Calculated properties

Compound, Space group, Case, Functional, Remark, Result, expt.
EuH2, Pnma, -, DFT (r2SCAN), -, largest local spin magnetic moment μ_spin 6.524 Bohr magnetons, -
pyrochlore Sn2Nd2O7, -, -, OFR2, -, largest local spin magnetic moment μ_spin 2.265 Bohr magnetons, "ordered moment = 1.708 μB (pyrochlore, powder, for Nd, 0.06 K, quoted from earlier experiment)"
InNiO3, R3c, "Cd substituting for Ni, 1 in 8", DFT-PBEsol, -, largest local spin magnetic moment μ_spin 1.210 Bohr magnetons, -
orthorhombic perovskite ScNdO3, -, -, r²SCAN-L, -, largest local spin magnetic moment μ_spin 2.773 Bohr magnetons, "ordered moment = 2.07 μB (for Nd, 0.5 K, powder neutron diffraction)"
SrReF6, Fm-3m, -, DFT (LDA), -, largest local spin magnetic moment μ_spin 2.194 Bohr magnetons, -
4H-SiC, -, "tungsten incorporated on the silicon sublattice (site 1 of 2), 1 in 16", DFT (r2SCAN), doubtful, largest local spin magnetic moment μ_spin 0.909 Bohr magnetons, -
DySI, Pmmn, "sheet, 1 layer", DFT (LDA), not the ground state, largest local spin magnetic moment μ_spin 5.017 Bohr magnetons, -
V2MnBaLi2O8, #147, -, DFT (r2SCAN), -, largest local spin magnetic moment μ_spin 4.290 Bohr magnetons, -
delafossite LaCuO2, R-3m, "Cr substituting for Cu, 1 in 8", DFT (LDA), "doubtful: differences from other cells or methods may come from unequal k-meshes, smearings or other settings", largest local spin magnetic moment μ_spin 4.525 Bohr magnetons, -
PtCo2Fe3, #164, "(10-10) surface plane, 7.0 Å film", DFT (r2SCAN), doubtful: the result may have an error that comes from the set-up or the analysis, largest local spin magnetic moment μ_spin 3.309 Bohr magnetons, -
double perovskite RuLa2LiO6, -, -, DFT-PBEsol, not the ground state, largest local spin magnetic moment μ_spin 1.592 Bohr magnetons, "ordered moment = 2.2 μB (for Ru, give or take 0.2, by neutron diffraction)"
lakargiite (ZrCaO3), -, "carbon incorporated on the oxygen sublattice (3-fold site), 1 in 24", DFT-PBEsol, doubtful: two programs disagree under PBEsol, largest local spin magnetic moment μ_spin 1.099 Bohr magnetons, -
NiK3CsO4, #8, -, hybrid DFT (HSE06), -, largest local spin magnetic moment μ_spin 1.033 Bohr magnetons; Cs4NiO4–K4NiO4 mixing energy (C2/m endmembers as reference) 11.07 meV/atom, -
LiPVO4F, #2, "molybdenum incorporated on the vanadium sublattice (site 1 of 2), 16.7% Mo", DFT (r2SCAN), doubtful: two programs disagree under PBEsol, largest local spin magnetic moment μ_spin 1.926 Bohr magnetons, -
cubic perovskite MnRbCl3, -, -, DFT (r2SCAN), -, largest local spin magnetic moment μ_spin 4.434 Bohr magnetons, "MnRbCl3 (phase not stated): ordered moment = 4.2 μB (for Mn, 4.2 K, from (102) magnetic line, neutron diffraction)"
NdO2, C2/m, -, HISS, -, largest local spin magnetic moment μ_spin 2.889 Bohr magnetons, -